DFT results

CaZn3F8 (calcium zinc fluoride) (space group Cm, No. 8) | DD-r²SCANH | calculated largest energy gap near the Fermi level 9.933 eV | calculated HOMO-LUMO energy gap ΔEHL 9.933 eV
AsGa4NP2 (space group Pmm2, No. 25), neutral P_N defect, calculated in a cell of 32 atoms | revM11 | calculated largest energy gap near the Fermi level 5.542 eV | calculated HOMO-LUMO energy gap ΔEHL 5.542 eV
CdHg2S3 (cadmium mercury sulfide) (space group I-4m2, No. 119) | r²SCANh | calculated largest energy gap near the Fermi level 0.868 eV | calculated HOMO-LUMO energy gap ΔEHL 0.868 eV
Ga5Al2Sb7 (gallium aluminum antimonide) (space group R3m, No. 160) | TASK | calculated largest energy gap near the Fermi level 0.934 eV | calculated HOMO-LUMO energy gap ΔEHL 0.934 eV
Mg2CdZnO4 (space group P4/mmm) | PBEsol | calculated largest energy gap near the Fermi level 0.548 eV | calculated HOMO-LUMO energy gap ΔEHL 0.548 eV
Ga2SSe2 (space group I41md, No. 109), neutral v_Se defect, calculated in a cell of 30 atoms | DD-r²SCANH | calculated largest energy gap near the Fermi level 2.724 eV | calculated HOMO-LUMO energy gap ΔEHL 2.724 eV
FrCuF3 (francium copper fluoride) (space group I4/mcm, No. 140), Au_Cu defect, 1/6 substitution | EV93 | calculated largest energy gap near the Fermi level 2.724 eV | calculated HOMO-LUMO energy gap ΔEHL 0.000 eV
AgCuS (silver copper sulfide) (space group Cmcm, No. 63), neutral v_Ag defect, calculated in a cell of 24 atoms | HSE06 | calculated largest energy gap near the Fermi level 0.992 eV | calculated HOMO-LUMO energy gap ΔEHL 0.000 eV [observed: undoped AgCuS (room-temperature orthorhombic (beta), Cmc21): band gap 0.9 eV (optical diffuse reflectance)]
NaO2Rb5Te (space group P4/mmm, No. 123), Cl_Te defect, 1/4 substitution | r²SCAN (remark: doubtful: the moment doesn't fit the electron count, so bands are partly filled on this k-mesh) | calculated largest energy gap near the Fermi level 0.520 eV | calculated HOMO-LUMO energy gap ΔEHL 0.000 eV
MgO4Se (space group I-4, No. 82) | HSE06 | calculated largest energy gap near the Fermi level 6.335 eV | calculated HOMO-LUMO energy gap ΔEHL 6.335 eV
chalcopyrite CdGeP2, Nb_Ge defect, 1/8 substitution | r²SCAN (remark: doubtful) | calculated largest energy gap near the Fermi level 0.401 eV [observed: undoped CdGeP2 (chalcopyrite, I-42d): band gap 1.8 eV (298 K)]
Ge12SbSi19 (space group Cm, No. 8) | HSE06 | calculated largest energy gap near the Fermi level 0.628 eV | calculated HOMO-LUMO energy gap ΔEHL 0.000 eV